Simulation summary

Crystal, Space group, Method, K0 [GPa], measured
ScF3, Pm-3m, revPBE, 83, "bulk modulus = 61 GPa (290 K, neutron powder diffraction)"